Simulation summary

crystal	space group	case	method	remark	result	expt.
Ag₃TaSSe₃	No. 160	-	PBEsol	without LO-TO splitting	highest-frequency Γ mode without LO–TO splitting 378 1/cm	-
A15 Mo₃Pt	No. 223	-	PBEsol	-	average volume per atom 15.2 Å^3/atom	volume 15.50 Å³/atom (diffraction)
In₂AlSb₃	No. 139	+3% strain along the [110] axis, no transverse cell relaxation	r²SCAN	-	avg. NN distance rNN 2.922 angstrom; shortest In nearest-neighbour distance 2.992 angstrom; maximum distance from In to its first-shell neighbors 3.085 angstrom	-
Al₄NPAs₂	No. 156	-	r²SCAN	-	average volume per atom 18.9 Å^3/atom	-
Zr₃TaAu₈	No. 71	-	PBEsol	-	average volume per atom 17.7 Å^3/atom	-
Mn₃Sn₂Se₂	No. 166	non-spin-polarized	PBEsol	-	calculated bandgap energy 0.00 eV	-
Y₆ScInN₈	No. 12	biaxial ε∥ = +1%, (001) plane	SevenNet-0 (machine-learned potential)	-	strain energy Es 2.634 meV per atom; average in-plane normal stress (+ tensile, − compressive) 2.934 GPa	-
CO2	P42/mnm	at 1 GPa	LDA	-	effective mass of electrons 2.47 m0	-
Mg₂Ti₄CN	No. 164	under uniaxial strain of -2% in the [0001] direction	PBEsol	-	density of states N(E) averaged over approximately EF ± 0.2 eV 0.703 states/eV per atom; strain energy Es 3.720 meV per atom; tension-positive uniaxial stress -4.052 GPa	-
Ba₂SrScO₆	No. 225	external pressure of 8 GPa	PBEsol	-	density of states N(E) averaged over approximately EF ± 0.2 eV 1.290 states/eV per atom	-
C₄F₆	No. 166	biaxial ε∥ = +2%, (0001) plane	rVV10	-	average volume per atom 13.9 Å^3/atom	-
Sr₈RuIrO₁₂	No. 148	-	PBEsol	-	enthalpy of formation -2.41 eV per atom	-
Pt₉AuSn₂	No. 123	-	PET-OMat-S (machine-learned potential)	-	enthalpy of formation -0.23 eV per atom	-
SrCu3InS4	Ama2	-	AM05	-	hole conductivity effective mass (directional harmonic mean) 0.759 m0	-
BaLaMn₂S₅	No. 123	external pressure of 8 GPa	HSE06	-	largest on-site spin moment 3.947 μ_B	-
Fe₄As₃PSe₄	No. 1	P1 configuration, 40% heteroatomic pairs	MACE-MPA-0 (machine-learned potential)	-	enthalpy of formation -0.33 eV per atom	-
YZr4TiGe4	P4/m	-	SevenNet-l3i5 (machine-learned potential)	-	stiffness matrix element C44 50.65 GPa; Hill-averaged Poisson ratio 0.330; aggregate compressional wave velocity VP 5.251 km/s; polycrystalline shear wave velocity 2.647 km/s; θD from the mean sound velocity 325.5 K	-
C40 VSi₂	-	under uniaxial strain of +2% in the [0001] direction	r²SCAN	-	density of states N(E) averaged over approximately EF ± 0.2 eV 0.584 states/eV per atom; strain energy Es 6.834 meV per atom; tension-positive uniaxial stress 8.348 GPa	-
La2PtNi3	R-3m	-	HSE06	-	enthalpy of formation -0.51 eV per atom	-
ZrIrSi	No. 62	-	LDA	-	density of states N(E) averaged over approximately EF ± 0.4 eV 0.541 states/eV per atom	-
Mn₂Au₄Zn₃	No. 12	-	HSE06	-	magnetization M 1.02 μ_B/atom	-
Mg₂HfO₄	No. 12	-	r²SCAN	-	onset energy of strong light absorption (abs. coeff. 10/μm) 5.744 eV; reflectance at 589 nm 8.443 %; refractive index at a wavelength of 589 nm 1.819; imaginary refractive index (589 nm) 0.000; refractive index at a wavelength of 193 nm 2.471; imaginary refractive index (193 nm) 0.355	-
MgWCo₄Ga₂	No. 123	-	PBEsol	-	magnetization M 0.27 μ_B/atom	-
Ru₇Co	No. 187	-	LDA	-	magnetization M 0.12 μ_B/atom	-
LuGa2	P6/mmm	-	PBEsol	-	bulk modulus B0 86 GPa	-
Ga5AlN6	Pmm2	-	r²SCAN	-	unit-cell parameter a 3.170 angstrom; b 9.511 angstrom; lattice constant c 4.482 angstrom; ρ 5.648 g/cm3; avg. NN distance rNN 1.928 angstrom	-
Y₂AgZn₄Ga₃	No. 115	-	HISS	-	density of states N(E) averaged over approximately EF ± 0.2 eV 0.265 states/eV per atom	-
Sr₄Pd₈Bi₃Sb	No. 42	-	HSEsol	-	density of states N(E) averaged over approximately EF ± 0.4 eV 0.319 states/eV per atom	-
C₄H₉AsO₄S	No. 7	-	r²SCAN+D3(BJ)	-	average volume per atom 11.0 Å^3/atom	-
RuPt	No. 123	+1.12% [001]/[100] shear strain	LDA	-	density of states N(E) averaged over approximately EF ± 0.2 eV 1.297 states/eV per atom; avg. Fermi velocity vF 4.978 10⁵ m/s; strain energy Es 1.245 meV per atom; tangential stress 2.521 GPa	-
NiFe₃O₆	No. 65	-	CHGNet 0.3.0 (machine-learned potential)	not the ground state	bulk modulus B0 172 GPa	-
NaLiSn₄Cl₁₀	No. 97	external pressure of 6 GPa	r²SCAN	-	average volume per atom 21.7 Å^3/atom	-